[HSE06] CaBi₂F₈, (100)-oriented film, ca. 8 Å thick, in the ordered crystal's own setting, outermost F sites occupied by Cl: calculated smallest direct gap = 1.726 eV
[HSE06] CaSn2Se3 (C2/m), (010) surface, 19.0 Å film: calculated smallest direct gap = 0.745 eV
[HSE06] Pb2SSe (Fmmm): calculated smallest direct gap = 0.849 eV [lab value: PbS0.5Se0.5 (alloy, Fm-3m): band gap = 0.33 eV (300 K)]
[HSE06] LaOBr, (101)-oriented film, about 14 Å thick, with bismuth in place of the outermost lanthanum: calculated smallest direct gap = 3.489 eV
[PBEsol] SnGe₂SeTe₂ (Cm), (010)-oriented surface, 4.2 Å thick film (remark: doubtful: the k-mesh, or the interpolation on it, may be too coarse): calculated smallest direct gap = 0.756 eV
[HSE06] Ge2ZrF8 (C2/m), sheet, 3 layers: calculated smallest direct gap = 5.811 eV
[GW (G₀W₀@r2SCAN)] AgTaO₃ (P4/mbm): calculated smallest direct gap = 3.362 eV
[r2SCAN] RaTe, (110)-oriented film, about 13 Å thick, with strontium in place of the outermost radium: calculated smallest direct gap = 1.612 eV
[HSE06] MgCdHgTe3 (Cm), (010) surface, 4.6 Å film: calculated smallest direct gap = 2.716 eV
[PBEsol] ScAuSnS2Se (Cmcm) (remark: doubtful: the gap is so narrow that the bands may be crossed or inverted): calculated smallest direct gap = 1.025 eV
[HSE12] Sr4HgPb2 (R-3m), (11-20) surface, 8.5 Å film: calculated smallest direct gap = 0.247 eV
[rev-vdW-DF2] ordered GaTe₀.₅Se₀.₅ (P3m1), freestanding sheet, 1-layer: calculated smallest direct gap = 1.159 eV [lab value: GaTe0.5Se0.5 (alloy, monoclinic, C2/m): band gap = 1.8 eV (nanostructure, photoluminescence)]
[r2SCAN+rVV10] Ca₃InN₃ (Cmcm), (001)-oriented surface, 12.5 Å thick film: calculated smallest direct gap = 0.555 eV
[sX-LDA] YbBr2 (Pnnm), (001) surface, 10.6 Å film (remark: 4f levels left out): calculated smallest direct gap = 4.945 eV
[HSE12] Sb₆S₂Te₇ (C2/m), (110)-oriented surface, 8.2 Å thick film: calculated smallest direct gap = 1.265 eV
[HSE06] Cu₂ZnSiO₄ (C2/m), (010)-oriented surface, 7.0 Å thick film: calculated smallest direct gap = 2.350 eV
[GAM] CaAl2Te4 (P4/nbm), (100) surface, 4.0 Å film: calculated smallest direct gap = 1.825 eV
[LDA] ordered AlP₀.₄Sb₀.₆ (Imm2), (100)-oriented surface, 4.2 Å thick film: calculated smallest direct gap = 1.766 eV
[rVV10] 14H-PbI₂ (P3m1), freestanding sheet, 1-layer: calculated smallest direct gap = 2.783 eV [lab value: PbI2 (R-3m): band gap = 2.8 eV (film, 2 layers, scanning tunnelling spectroscopy)]
[N12-SX] CdHg₂S₂Se (Cmc2₁): calculated smallest direct gap = 0.804 eV
[HSE12] ordered Cd₀.₂Zn₀.₈S₀.₂Se₀.₈ (I-4m2), (100)-oriented surface, 8.0 Å thick film: calculated smallest direct gap = 2.927 eV
[HSE06] ordered Cd₀.₈Hg₀.₂S₀.₈Te₀.₂ (Imm2): calculated smallest direct gap = 1.096 eV
[HISS] wurtzite CdO, (11-20)-oriented surface, 14.5 Å thick film: calculated smallest direct gap = 2.180 eV [lab value: bulk CdO (rocksalt, Fm-3m): smallest direct gap = 2.35 eV (direct optical gap)]
[AM05] K2PdS2 (Cmc21), (010) surface, 5.7 Å film: calculated smallest direct gap = 1.388 eV
[HSE06] ramsdellite-type TiO₂, (100)-oriented surface, 14.1 Å thick film: calculated smallest direct gap = 4.427 eV [lab value: bulk TiO2 (anatase, I41/amd): smallest direct gap = 3.5 eV]
[HSE12] K₃F₂Br (Immm), (100)-oriented surface, 12.8 Å thick film: calculated smallest direct gap = 5.146 eV
[PBEsol] YTaN₂O (Pmc2₁), (110)-oriented surface, 9.0 Å thick film: calculated smallest direct gap = 1.752 eV [lab value: bulk YTaN2O (alloy, Pnma): band gap = 2.1 eV (diffuse reflectance)]
[HISS] Al5P3Sb2 (Imm2), (100) surface, 6.1 Å film: calculated smallest direct gap = 1.002 eV
[r2SCAN] CsRbHOCl (Cm), (010)-oriented surface, 8.6 Å thick film: calculated smallest direct gap = 3.465 eV
[HSE06] SrHN (Cmcm), (001)-oriented surface, 10.8 Å thick film: calculated smallest direct gap = 2.334 eV
[HSE06] HgGa₄As₄S (R3m): calculated smallest direct gap = 1.149 eV
[HISS] Sr₃BeN₂O (P4/mmm), (110)-oriented surface, 10.6 Å thick film: calculated smallest direct gap = 2.218 eV